Calculated properties

[r2SCAN] ZrAl3-type Pd3Tl: atomic volume = 16.5 A^3/atom
[CHGNet 0.3.0 (machine-learned potential)] manganese aluminium boride MAB phase, -1.2% [100] uniaxial strain: atomic volume = 9.2 A^3/atom [expt.: unstrained Mn2AlB2 (Cmmm): volume 9.35 Å³/atom (diffraction)]
[PW91] SrAl2HfO6 (space group P4/mmm, No. 123), under an applied pressure of 15 GPa: atomic volume = 9.6 A^3/atom
[PBE+D3(BJ)] WHf2ZrS5Se3 (space group Pm, No. 6): atomic volume = 21.3 A^3/atom
[PET-OMat-S (machine-learned potential)] LiScSTe (space group Pmm2, No. 25): atomic volume = 22.7 A^3/atom
[PET-OMat-S (machine-learned potential)] CaMgH4 (space group P2_1/m, No. 11), ε_biax = -1.5% in the (010) plane: atomic volume = 10.5 A^3/atom
[PBE] MnZn2Te3 (space group Cm), +1.6% uniaxial strain along [100]: atomic volume = 30.2 A^3/atom
[r2SCAN+D3(BJ)] Al3As2Sb (space group P3m1, No. 156), ε_biax = +0.5% in the (0001) plane: atomic volume = 24.8 A^3/atom
[RPBE] W3MoO12 (space group I4mm, No. 107): atomic volume = 15.0 A^3/atom
[PW91] HgZn2Sn3P6 (space group P-4m2, No. 115), ε_biax = +1% in the (110) plane: atomic volume = 24.9 A^3/atom
[vdW-DF-cx] Bi2Se (space group P-3m1): atomic volume = 31.2 A^3/atom
[PBEsol] Cu2CoSnSe4 (space group Fmm2), -3% uniaxial strain along [001]: atomic volume = 21.7 A^3/atom [expt.: unstrained Cu2CoSnSe4 (I-42m): volume 22.72 Å³/atom (diffraction)]
[PET-OMat-S (machine-learned potential)] Ce3HfO8 (space group P4/mmm, No. 123): atomic volume = 12.9 A^3/atom
[rigid-ion Morse (force field)] SnSi3O8 (space group Pmmm, No. 47): atomic volume = 9.2 A^3/atom
[r2SCAN] Ti2NbVN4 (space group C2/m, No. 12), ε_biax = -0.8% in the (100) plane: atomic volume = 9.6 A^3/atom
[PET-OMAD-S (machine-learned potential)] magnesium monoxide (space group Fm-3m, No. 225): atomic volume = 9.4 A^3/atom [expt.: volume 9.34 Å³/atom (diffraction)]
[MACE-MPA-0 (machine-learned potential)] ScBi2GaO6 (space group R3, No. 146): atomic volume = 13.5 A^3/atom
[PBE] SnPtTe4 (space group P2/m, No. 10), -1.2% [010] uniaxial strain: atomic volume = 29.4 A^3/atom
[PBEsol] Cu (space group Fm-3m): atomic volume = 11.5 A^3/atom [expt.: volume 11.81 Å³/atom (diffraction)]
[PET-OMAD-S (machine-learned potential)] Na5AuO2S (space group P4/mmm): atomic volume = 19.4 A^3/atom
[PBE] Ag2Cd (space group Immm): atomic volume = 18.9 A^3/atom
[PBEsol] Al3InP4 (space group P-43m, No. 215), +1% [001] uniaxial strain: atomic volume = 21.7 A^3/atom
[PBEsol] cubic PbHfO3 (space group Pm-3m), started as Pm-3m: atomic volume = 13.9 A^3/atom [expt.: PbHfO3 (Pbam): volume 14.12 Å³/atom (diffraction)]
[rigid-ion Morse (force field)] MgZn2O3 (space group P3m1), -1.5% biaxial strain in the (10-10) plane: atomic volume = 11.6 A^3/atom
[r2SCAN+D4] Li3Au (space group Fm-3m, No. 225): atomic volume = 15.0 A^3/atom [expt.: volume 15.64 Å³/atom (diffraction)]
[PBEsol] TiWC (space group P3m1, No. 156): atomic volume = 12.3 A^3/atom
[PBE+U] Ba4EuHf4S13 (space group I4/mmm, No. 139): atomic volume = 25.7 A^3/atom
[PET-OMat-S (machine-learned potential)] nickel cobalt sulphide (space group Fd-3m, No. 227), +3% [001] uniaxial strain: atomic volume = 14.7 A^3/atom
[PBE] Ge6SSe5 (space group P2/m): atomic volume = 22.3 A^3/atom
[PBEsol] Cd2Zn2S3Se (space group R3m, No. 160), -1.5% [0001] uniaxial strain: atomic volume = 22.6 A^3/atom
[r2SCAN] SnGeO4 (space group P2/c, No. 13), ε_biax = -3.6% in the (100) plane: atomic volume = 10.0 A^3/atom
[PBEsol] SnSiO3 (space group R-3, No. 148): atomic volume = 13.5 A^3/atom